Simulation summary

GaSe in P63/mmc was studied in PET-OMAD-S (machine-learned potential) (remark: doubtful: it includes the strain energy of another functional's geometry), where its E$_{f}$ equals -0.29 eV per atom. As measured, GaSe (P-6m2) has a formation enthalpy of -159 kJ/mol (298 K). Within MACE-MPA-0 (machine-learned potential), cesium lead tin chloride (Cs$_{2}$PbSnCl$_{6}$) in P4/mmm, tetragonal is found to have an E$_{f}$ of -1.61 eV per atom.